Simulation summary

Task: estimate the PET-OMAD-S (machine-learned potential) result for ordered Cd0.25Hg0.75S (No. 38).
Answer: V/N 25.2 A^3/atom

Q: What does PET-OMat-S (machine-learned potential) give for Ti3Si (No. 223)?
A: The V/N is 15.5 A^3/atom.

Q: What does r2SCAN meta-GGA give for In2AsSb (R3m)?
A: The V/N is 31.8 A^3/atom.

Q: What does r2SCAN meta-GGA give for V8Hg (I4/mmm)?
A: The V/N is 14.1 A^3/atom.

Q: What does r2SCAN meta-GGA give for LuAuP2 (No. 129)?
A: The V/N is 18.0 A^3/atom.

Q: What does r2SCAN meta-GGA give for BaCu2O2 (I41/amd)?
A: The V/N is 16.5 A^3/atom.
Experiment gives it a volume of 16.48 Å³/atom (diffraction).

Task: estimate the HSE06+D3 result for ScHOSe (Cmc21).
Answer: V/N 17.1 A^3/atom

Task: estimate the SOGGA11 result for stannite Cu2ZnGeS4.
Answer: V/N 18.9 A^3/atom

Q: What does r2SCAN meta-GGA give for Rh3PtCu4 (P2/m) (at 12 GPa)?
A: The V/N is 12.4 A^3/atom.

Task: estimate the r2SCAN meta-GGA result for Ti3AuIn2 (No. 123) (-1.5% biaxial strain in the (001) plane).
Answer: V/N 18.0 A^3/atom

Task: estimate the DFT (PBEsol) result for NaHg2AlS4 (No. 121).
Answer: V/N 23.9 A^3/atom

Task: estimate the DFT (PBEsol) result for ordered Mg0.25Zn0.75Pt (No. 139) (+2.4% biaxial strain in the (100) plane).
Answer: V/N 14.6 A^3/atom

Task: estimate the DFT (PBEsol) result for Co4Pd (No. 139).
Answer: V/N 11.4 A^3/atom

Q: What does PET-OMAD-S (machine-learned potential) give for stannite Cu2HgSnSe4 (No. 121) (+2.4% biaxial strain in the (001) plane)?
A: The V/N is 24.4 A^3/atom.
In experiments on unstrained Cu2HgSnSe4 (I-42m), the volume is 24.25 Å³/atom (diffraction).

Q: What does HSE06+D3 give for C14H4Br10 (No. 2) (at 2 GPa)?
A: The V/N is 16.1 A^3/atom.
Measurements on C14H4Br10 (P-1) at ambient pressure find a volume of 17.65 Å³/atom (273 K, diffraction).

Q: What does r2SCAN meta-GGA give for Sc2In2Al3N7 (No. 8)?
A: The V/N is 10.6 A^3/atom.